Simulation summary

Within r2SCAN meta-GGA, orthorhombic BaNaH₂F (Pnma) is found to have a modulus of rigidity of 17 GPa and a Young's modulus of 42 GPa. hexagonal MnRe₃ (P6₃/mmc) was studied in r2SCAN meta-GGA, where its modulus of rigidity equals 109 GPa and its Young's modulus equals 292 GPa. Within r²SCAN+rVV10, hexagonal SiNF (P6₃mc) is found to have a modulus of rigidity of 48 GPa and a Young's modulus of 120 GPa. Within r²SCAN+U, Bi2MnHfO6 (R3) is found to have a modulus of rigidity of 20 GPa and a Young's modulus of 57 GPa. Within r²SCAN+U, rhombohedral ordered Na₃Sr₀.₅Ca₀.₅Fe₂P₃O₁₂ (R3̄) is found to have a modulus of rigidity of 26 GPa and a Young's modulus of 71 GPa. hexagonal Mo₂MgN₃ (P6₃/mmc) was studied in r2SCAN meta-GGA, where its modulus of rigidity equals 182 GPa and its Young's modulus equals 450 GPa. Within r²SCAN+U, monoclinic W₃Si₂O₁₂ (C2/c) is found to have a modulus of rigidity of 38 GPa and a Young's modulus of 100 GPa. Within r2SCAN meta-GGA, tetragonal Cu₉SrGe₄ (I4/mcm) is found to have a modulus of rigidity of 60 GPa and a Young's modulus of 153 GPa. rhombohedral MoIn₆O₁₂ (R3̄) was studied in r2SCAN meta-GGA, where its modulus of rigidity equals 68 GPa and its Young's modulus equals 179 GPa. Zn2BeFeSi2O8 (R3) was studied in r²SCAN+U, where its modulus of rigidity equals 44 GPa and its Young's modulus equals 119 GPa. Within r²SCAN+U, tetragonal Ti₄Fe₂GdNaO₁₂ (P4₂mc) is found to have a modulus of rigidity of 97 GPa and a Young's modulus of 249 GPa. W2O3(PO4)2 (R-3m) was studied in r²SCAN+U, where its modulus of rigidity equals 68 GPa and its Young's modulus equals 163 GPa. Within r2SCAN meta-GGA, Pd5CuHg3 (I4mm) is found to have a modulus of rigidity of 40 GPa and a Young's modulus of 109 GPa. Within r2SCAN meta-GGA, cubic Sn₂K₂Se₃ (I2₁3) is found to have a modulus of rigidity of 3 GPa and a Young's modulus of 7 GPa. Within r²SCAN+D4, GeSi2As (P-3m1) is found to have a modulus of rigidity of 34 GPa and a Young's modulus of 82 GPa. Within r²SCAN+rVV10, ScIrSb (F-43m) is found to have a modulus of rigidity of 57 GPa and a Young's modulus of 150 GPa. Within r2SCAN meta-GGA, La3TiBi5 (P63/mcm) is found to have a modulus of rigidity of 30 GPa and a Young's modulus of 76 GPa. trigonal HgGeTe (P3m1) was studied in r²SCAN+rVV10, where its modulus of rigidity equals 13 GPa and its Young's modulus equals 34 GPa. tetragonal Au₂Ag₃ (I4/mmm) was studied in r²SCAN+rVV10, where its modulus of rigidity equals 32 GPa and its Young's modulus equals 89 GPa. rhombohedral In₄Pt₄VTi₃Li₃ (R3m) was studied in r²SCAN+rVV10, where its modulus of rigidity equals 62 GPa and its Young's modulus equals 161 GPa. hexagonal PtOsRe₆ (P6̄m2) was studied in r2SCAN meta-GGA, where its modulus of rigidity equals 207 GPa and its Young's modulus equals 525 GPa. tetragonal ordered BeTe₀.₅Se₀.₅ (I4̄2d) was studied in r2SCAN meta-GGA, where its modulus of rigidity equals 49 GPa and its Young's modulus equals 119 GPa. rhombohedral Tc₇C (R3̄) was studied in r2SCAN meta-GGA, where its modulus of rigidity equals 146 GPa and its Young's modulus equals 381 GPa. anti-La2O3-type Mg₃Sb₂ was studied in r2SCAN meta-GGA, where its modulus of rigidity equals 19 GPa and its Young's modulus equals 51 GPa. Experiment gives Mg3Sb2 (P-3m1) a shear modulus of 15.7 GPa (resonant ultrasound spectroscopy) and a Young's modulus of 41 GPa (approximate value). Within r2SCAN meta-GGA, tetragonal ordered PdI₁.₅Br₀.₅ (P4̄) is found to have a modulus of rigidity of 6 GPa and a Young's modulus of 17 GPa. monoclinic ThGa₄SrN₆ (Cm) was studied in DFT (PBEsol), where its modulus of rigidity equals 53 GPa and its Young's modulus equals 141 GPa. orthorhombic Ge₂ON₂ (Cmc2₁) was studied in r2SCAN meta-GGA, where its modulus of rigidity equals 66 GPa and its Young's modulus equals 157 GPa. Within r²SCAN+rVV10, monoclinic lithium stannate (Li₂SnO₃) (C2/m) is found to have a modulus of rigidity of 62 GPa and a Young's modulus of 154 GPa. Within r²SCAN+rVV10, monoclinic Bi₂BaO₄ (C2/m) is found to have a modulus of rigidity of 19 GPa and a Young's modulus of 46 GPa. tetragonal FeMn (P4/mmm) was studied in r2SCAN meta-GGA, where its modulus of rigidity equals 66 GPa and its Young's modulus equals 169 GPa. orthorhombic InCa₂N (Cmcm) was studied in DFT (PBEsol), where its modulus of rigidity equals 34 GPa and its Young's modulus equals 82 GPa. rhombohedral BeBON (R3m) was studied in r2SCAN meta-GGA, where its modulus of rigidity equals 253 GPa and its Young's modulus equals 592 GPa.